First-principles data

Calculations on Cr4NbTa11 (#221) (+2% uniaxial strain along [111], other dimensions held) with MS-B86bl yield a near-Fermi-level density of states (DOS, window half-width ≈ 0.4 eV) of 1.242 states/eV per atom. With SG4, we obtain for CaCu2O3 (Pmmn) (+3% uniaxial strain along [100], other dimensions held) a near-Fermi-level density of states (DOS, window half-width ≈ 0.4 eV) of 0.300 states/eV per atom, a strain energy per atom of 6.425 meV/atom and a σ (uniaxial, tension positive) of 5.797 GPa. With PBEsol, we obtain for calcium thioaluminate (#97) (remark: doubtful) a harmonic mean of the directional hole effective masses of 1.091 mₑ. Calculations on HgPbTe2 (#186) with WC yield a cell volume per atom of 40 Å^3/atom. With PET-OMat-S (machine-learned potential), we obtain for BiIn4P2Sb (#25) an enthalpy of formation of -0.1 eV per atom. With r2SCAN, we obtain for Ti4MoSi3 (Cmmm) (at 2 GPa) a cell volume per atom of 15 Å^3/atom. Calculations on AgF4Li3Sr4Te4 (#121) (-2% uniaxial strain along [110]) with r2SCAN (remark: doubtful) yield a harmonic mean of the directional hole effective masses of 0.582 mₑ. With HSE03, we obtain for C2La6SbSn (#225) (remark: without LO-TO splitting) a highest optical phonon frequency at Γ of 366 cm⁻¹. Calculations on BaSnO3 (R-3) (at 10 GPa) with MS2 yield a calculated lowest direct bandgap of 3.946 eV. When BaSnO3 (cubic perovskite, Pm-3m) at ambient pressure is measured, the smallest direct gap is 3.1 eV (single crystal, optical transmission). With r2SCAN, we obtain for GaNaTe2 (#166) (on the lattice of NaScTe2) a mean distance to the closest neighbouring atom of 2.991 Å and an average distance from the Ga site to its 6 nearest neighbors of 2.898 Å. With PBEsol, we obtain for B2CoFe (#74) a mass density of 7.366 g cm⁻³, a mean distance to the closest neighbouring atom of 1.946 Å, a lattice parameter a of 2.880 Å, a lattice constant b of 2.933 Å, a cell length c of 14.56 Å and an average distance from the Co site to its 7 nearest neighbors of 2.104 Å. Calculations on PdPtTe6Zn (#149) with BLYP yield a near-Fermi-level density of states (DOS, window half-width ≈ 0.2 eV) of 0.476 states/eV per atom. With LDA, we obtain for platinum carbide (#166) a calculated bandgap of 0.0 eV. Calculations on H4FeO2Br2 (C2/m) (spins parallel) with WC yield a largest on-site spin moment of 3.243 μ_B. With evGW0@r2SCAN, we obtain for F8TlV (#38) (on the lattice of TlNbF8) a calculated lowest direct bandgap of 5.598 eV and an optical transition energy (median) of 9.986 eV. With rev-vdW-DF2, we obtain for hexabromodisilane (#148) (on the lattice of SiI3) (remark: doubtful: two programs disagree under rev-vdW-DF2) a m_e* of 1.15 mₑ.